As measured, ZrN (Fm-3m) has a volume of 11.99 Å³/atom (diffraction). At the GGA-PBEsol level, ZrN (zirconium(III) nitride) (No. 194) shows a V/N of 12 Å3/atom. At the GGA-PBEsol level, TlGaTeSe (No. 46) shows a V/N of 28 Å3/atom. At the GFN1-xTB (tight binding) level, SnSiGe2 (No. 160) shows a V/N of 25 Å3/atom. At the GGA-PBEsol level, yttrium copper telluride (YCuTe2) (No. 156) ((10-10)-plane biaxial strain: +2.4%) shows a V/N of 28 Å3/atom. In experiments on MoN (P63mc), the volume is 10.01 Å³/atom (diffraction). At the GGA-PBEsol level, WC-type MoN (P-6m2) shows a V/N of 10 Å3/atom. According to SevenNet-l3i5 (machine-learned potential), hafnium zirconium titanium oxide (Hf2ZrTiO8) (No. 3) (ε_[001] = -0.8%, uniaxial) has a V/N of 14 Å3/atom. At the MACE-MPA-0 (machine-learned potential) level, sodium lanthanum bismuth iodide (NaLaBiI) (No. 123) shows a V/N of 36 Å3/atom. At the GGA-PBEsol level, lutetium germanide (LuGe2) (No. 65) shows a V/N of 19 Å3/atom. According to LDA, Cs2Cd3N2S (No. 191) has a V/N of 33 Å3/atom. As measured, Fe (Im-3m) has a volume of 11.64 Å³/atom (10 K, diffraction). According to GGA-PBE, bcc Fe (Im-3m) has a V/N of 11 Å3/atom. According to GGA-PBEsol, Mg3Si (P63/m) has a V/N of 20 Å3/atom. At the GFN1-xTB (tight binding) level, Ge7Sn (No. 156) shows a V/N of 25 Å3/atom.